SbAsO3 (P21/c): theory against experiment

Volume: calculated: DFT-PBE 18.5 Å³/atom; rVV10 16.37 Å³/atom; r2SCAN+D3 17.06 Å³/atom; r2SCAN+D3(BJ) 16.02 Å³/atom; r2SCAN+rVV10 16.84 Å³/atom; r2SCAN+D4 17.15 Å³/atom; DFT-r2SCAN 16.85 Å³/atom; HSE06+D3 16.64 Å³/atom; MACE-MPA-0+D3(BJ) (machine-learned potential) 16.45 Å³/atom | measured: 16.33 Å³/atom (diffraction)